Simulation summary

Task: estimate the PBE+D3(BJ) result for a nanosheet of SnGeSe₄ [#12] (1L nanosheet).
Answer: mean nearest-neighbor separation 2.610 Å, thickness between the outermost atoms 3.150 Å, cell parameter a 3.714 Å and unit-cell parameter b 6.435 Å

Task: estimate the PET-OMAD-S (machine-learned potential) result for neutral nitrogen on the carbon site in TaWCN [#25] (relative to the pure elements, supercell of 32 atoms).
Answer: E_f -0.90 eV

Task: estimate the revPBE result for TiGeN₂O [#9] (remark: doubtful: it includes the strain energy of another functional's geometry).
Answer: formation energy per atom -1.06 eV per atom

Q: What does PBE0@PBE give for a (0 0 1) slab of rock-salt silver chloride [#225] (11.1 Å thick)?
A: The valence band maximum below the vacuum level is 7.14 eV.
Experimentally, AgCl (Fm-3m) has an ionisation energy of 6 eV (photoemission threshold).

Task: estimate the PET-OMAD-S (machine-learned potential) result for In₄GaAsPSb₃ [#8].
Answer: formation energy per atom -0.12 eV per atom

Q: What does PBE give for a nanosheet of 2H-tantalum disulfide (2-layer stack)?
A: The work function is 5.98 eV.
In experiments on TaS2 (P63/mmc), the work function is 5.6 eV.

Q: What does PBEsol give for Rb2KTaO8 [I-42m]?
A: The elastic constant C44 is 10.68 GPa, the maximum phonon frequency at Γ (simulation cell) is 901.8 cm⁻¹, the ΔH_mix relative to K₃TaO₈ (I-42m) and Rb₃TaO₈ (I-42m) is 5.819 meV/atom, the Poisson's ratio νH in the Hill approximation is 0.317, the speed of sound (longitudinal, polycrystalline) is 3.349 km s⁻¹ and the aggregate shear-wave velocity VS is 1.732 km s⁻¹.

Q: What does LDA give for orthorhombic SiS2 [Ibam]?
A: The average volume per atom is 22.5 Å³/atom.
In the lab, it shows a volume of 24.96 Å³/atom (diffraction).

Task: estimate the r²SCAN result for InCl [P21/m].
Answer: average volume per atom 29.5 Å³/atom
Experiment gives InCl (P213) a volume of 29.56 Å³/atom (diffraction).

Q: What does PBE give for Y₄Hf₂TiSnO₁₄ [#12]?
A: The formation energy per atom is -3.28 eV per atom.

Q: What does r²SCAN give for germanium at the antimony position in Ga₂AsSb [#156] (on 1 of 9 sublattice sites)?
A: The substitution energy E_sub is 0.46 eV.

Q: What does SevenNet-l3i5 (machine-learned potential) give for Sr2TiSnO6 [Fm-3m]?
A: The average volume per atom is 13.1 Å³/atom.

Task: estimate the PBE+D3(BJ) result for Sn₂Pt₂SSe₇ [#156].
Answer: electronic DOS in a window of about ±0.4 eV centered on the Fermi energy 0.173 states/eV per atom

Task: estimate the PBE0@PBE result for SiCO₄ [#9].
Answer: computed band gap 9.22 eV

Task: estimate the RPBE result for Zn₃SSeTe [#156].
Answer: computed width of the largest electronic gap close to EF 0.472 eV and computed gap between the highest occupied and lowest unoccupied levels 0.472 eV

Q: What does PBE give for InGa₂N₃ [#36]?
A: The computed Eg^dir is 0.870 eV.

Q: What does PBEsol give for a (11-20) slab of InGaS₃ [#161] (12.7 Å thick) (remark: doubtful: the cells may differ in a second way, such as a distortion that only some of them made, so their differences needn't come from the stated change)?
A: The valence band maximum below the vacuum level is 6.60 eV.

Task: estimate the PBEsol result for indium antimonide (InSb) [#119] ((001) biaxial strain, ε∥ = +1%) (remark: doubtful).
Answer: c 6.448 Å

Q: What does HSE06@PBE give for GeSiN₂O [#9]?
A: The computed Eg^dir is 5.434 eV.

Q: What does r²SCAN give for the (010) surface of TiPtSiGe [Pmc21] (13.1 Å film)?
A: The electronic DOS in a window of about ±0.2 eV centered on the Fermi energy is 0.617 states/eV per atom.

Task: estimate the PBEsol result for a (0 0 1) slab of CrB-type calcium monosilicide (13.5 Å thick).
Answer: specific surface energy 0.87 J m⁻²

Q: What does PET-OMat-S (machine-learned potential) give for silver indium sulfide (AgInS₂) [#156]?
A: The average volume per atom is 25.5 Å³/atom.
As measured, AgInS2 (R-3m) has a volume of 19.76 Å³/atom (diffraction).

Q: What does PBEsol give for the (100) surface of cubic GeTe [Fm-3m] (6.0 Å film) (remark: doubtful: the cells may differ in a second way, such as a distortion that only some of them made, so their differences needn't come from the stated change)?
A: The specific surface energy is 0.19 J m⁻².

Q: What does TPSS give for a neutral Sb vacancy (site 1 of 2) in BiSbSeTe2 [Cm] (30-atom cell) (remark: doubtful: the moment doesn't fit the electron count, so bands are partly filled on this k-mesh)?
A: The computed gap between the highest occupied and lowest unoccupied levels is 0.000 eV.

Task: estimate the r²SCAN result for SnPbGe₂Se₄ [#6].
Answer: electron band mass 0.37 m_e

Task: estimate the r²SCAN+rVV10 result for the (001) surface of TiGe2O6 [C2] (17.6 Å film).
Answer: electron affinity (EA) 4.07 eV

Q: What does vdW-DF-cx give for a (11-20) slab of CsNaF₂ [#166] (9.5 Å thick)?
A: The electron affinity (EA) is 1.38 eV.

Q: What does r²SCAN give for the (11-20) surface of LaAlH6 [R-3m] (16.1 Å film)?
A: The electron affinity (EA) is 2.96 eV.

Q: What does PET-OMat-S (machine-learned potential) give for marcasite-type iron diphosphide?
A: The average volume per atom is 12.7 Å³/atom.

Task: estimate the PBE result for a (001)-oriented slab of tantalum (Ta) (~10 Å thick, outermost Ta replaced by Fe) (remark: doubtful).
Answer: highest spin moment of any atom 1.963 μ_B

Task: estimate the PBE result for the (11-20) surface of RuNiAl6 [P-6m2] (6.3 Å film).
Answer: work function 4.67 eV

Task: estimate the PBE result for Mg2ZnSi3N6 [P31m].
Answer: bulk modulus 153 GPa